At the DFT (PBEsol) level, a neutral Si-site vacancy (site 1 of 4) in GeSi₂N₄ (#6) (28 atoms/cell) shows a calculated largest gap near EF of 2.685 eV and a calculated energy gap between occupied and unoccupied states of 0.000 eV.
In the lab, SiO2 (amorphous) shows an electron affinity of 0.9 eV (300 K, approximate). At the PBE+D3 level, the (010) surface of SiO2 (Pna21) (7.1 Å film) shows a CBM depth below vacuum of 4.2 eV.
According to PW91, the (1 1 0) surface plane of CoFe intermetallic (#67) (slab thickness = 9.1 Å) (remark: doubtful: it includes the strain energy of another functional's geometry) has a surface formation energy of 2.5 J m⁻².
According to DFT (PBE), MnCoSeTe (P3m1) (remark: doubtful) has a smallest interatomic separation of 2.585 angstrom.
According to DFT (PBEsol), a (0001) surface slab of gallium (Ga) (~12 Å thick, outermost Ga replaced by In) (remark: doubtful) has an average DOS within approximately ±0.2 eV of the Fermi level of 0.562 states/eV per atom.
In the lab, HgTe (F-43m) shows an electron affinity of 5.5 eV. According to DFT (PBE), the (10-10) surface plane of wurtzite mercuric telluride (#186) (slab thickness = 12.0 Å) has a CBM depth below vacuum of 4.6 eV.
At the rev-vdW-DF2 level, a freestanding sheet of Ga₂TeS (#160) (1 ML) shows an average electron effective mass of 0.19 mₑ.
According to rev-vdW-DF2, a neutral Mo vacancy in 2H-MoTe2 (P63/mmc) (24-atom cell, Mo-rich) has a ΔEf of 2.9 eV.
At the rVV10 level, a sheet of Ge2NBr (Pmn21) (2 layers) shows an average nearest-neighbor distance of 2.200 angstrom, a z_max − z_min of the atomic positions of 18.82 angstrom and an average interlayer spacing of 10.71 angstrom.
At the DFT-LDA level, a Mg-for-Li substitution (site 2 of 2) in Li₂AgCuH₄O₄ (#3) (site fraction 1/4) (remark: doubtful: it includes the strain energy of another functional's geometry) shows a substitution energy E_sub of -0.2 eV.
At the PW91 level, VCoPd₃Ni₃ intermetallic (#115) shows a net spin moment of 0.4 μ_B/atom.
According to MACE-MPA-0 (machine-learned potential), a neutral Sb-on-Ga antisite (next to 3 As and 1 Sb) in In2GaAs2Sb (P3m1) (36-atom cell, from the pure elements) has a ΔEf of 0.9 eV.
According to RPBE, Sn₂GeSiO₈ (#12) has a formation energy per atom of -1.6 eV per atom.
At the DFT-LDA level, the potassium sodium iodide KNaI₂ (#166) shows a formation energy per atom of -1.8 eV per atom.
At the DFT (PBE) level, the (10-10) surface of LiBaBi (P-62m) (14.5 Å film) shows a calculated band gap of 0.5 eV.
According to PBE+D3(BJ), a freestanding sheet of tin zinc oxide Sn₃ZnO₄ (#25) (number of layers: 2) has an average electron effective mass of 0.80 mₑ.
According to DFT-LDA, Cu substituting for Zn in ZnSiO3 (R32) (1 in 8) (remark: doubtful: it includes the strain energy of another functional's geometry) has a substitution energy E_sub of 2.5 eV.
According to hybrid DFT (HSE06), neutral Li on the Te site in potassium lithium telluride KLiTe (#129) (biaxially strained by +1.5% in the (001) plane, cell of 24 atoms) (remark: doubtful: the moment doesn't fit the electron count, so bands are partly filled on this k-mesh) has a calculated largest gap near EF of 0.970 eV, a calculated energy gap between occupied and unoccupied states of 0.000 eV, a net spin magnetisation per cell of 0.750 Bohr magnetons and a largest atomic spin magnetic moment of 0.033 Bohr magnetons.
At the RPBE level, the (1 1 0) surface plane of Cr₂Nb₂CN (#99) (slab thickness = 8.5 Å) (remark: doubtful) shows a workfunction of 3.9 eV.
At the DFT (PBEsol) level, a freestanding sheet of hafnium zirconium sulfide Hf₃ZrS₈ shows a CBM depth below vacuum of 5.2 eV.
At the DFT-LDA level, the lanthanum ruthenium palladium telluride La₇RuPdTe₂ (#8) (remark: doubtful: the average over energy may be far from the value at the Fermi level itself, and can even change the other way) shows an average DOS within approximately ±0.4 eV of the Fermi level of 1.037 states/eV per atom.
According to DFT-LDA, a neutral C-site vacancy (site 1 of 2) in hafnium tantalum carbide HfTa₂C₃ (#71) (30 atoms/cell) has an average nearest-neighbor outward relaxation at the defect site of 0.085 angstrom and a largest host-atom relaxation distance of 0.118 angstrom.
According to RPBE, the (010) surface of lautite (CuAsS) (Pnma) (3.8 Å film) has a surface formation energy of 0.3 J m⁻².
At the MACE-MPA-0 (machine-learned potential) level, the (100) surface of Nb2V2CN3 (Imm2) (7.2 Å film) shows a surface formation energy of 2.0 J m⁻².
At the revTPSS level, LaThW2B8 (Amm2) shows an average DOS within approximately ±0.4 eV of the Fermi level of 0.238 states/eV per atom.
Measurements on Cd (phase not stated) find a mean surface energy of 0.67 J/m² (573 K). At the WC level, the (10-10) surface of hcp Cd (P63/mmc) (12.7 Å film) (remark: doubtful: it includes the strain energy of another functional's geometry) shows a surface formation energy of 0.5 J m⁻².
According to DFT (PBEsol), a neutral Pt vacancy in PtTe (R-3m) (under -1% of biaxial strain in the (0001) plane, 28-atom cell, Te-rich) (remark: doubtful: it includes the strain energy of another functional's geometry) has a ΔEf of 1.3 eV.
According to PBEsol+D3, the (11-20) surface plane of indium gallium aluminum arsenide InGaAlAs₃ (#156) (slab thickness = 8.3 Å) (remark: doubtful: it includes the strain energy of another functional's geometry) has a surface formation energy of 0.8 J m⁻².
As measured, GaAs (F-43m) has a volume of 22.59 Å³/atom (diffraction). According to DFT-LDA, gallium(III) arsenide (GaAs) has a volume per atom of 22 Å^3/atom.
When CdTeMoO6 (P-421m) is measured, the volume is 14.05 Å³/atom (diffraction). At the PBE+D3(BJ) level, CdTeMoO₆ (#113) shows a volume per atom of 14 Å^3/atom.
According to optB88-vdW, the hafnium zirconium sulfide Hf₂ZrS₃ (#155) (remark: doubtful: it includes the strain energy of another functional's geometry) has a mixing enthalpy with respect to P-6m2 HfS and P-6m2 ZrS of -8.529 meV per atom.
According to DFT (PBEsol), a Hg-for-Ga substitution in a sheet of gallium aluminum oxide GaAlO₃ (site fraction 1/7) has a lattice parameter a of 3.001 angstrom, a z_max − z_min of the atomic positions of 4.665 angstrom, a doped-site bond distance d_avg, averaged over the 4 nearest neighbours of 2.184 angstrom and a relative change in area per atom of 1.872 %.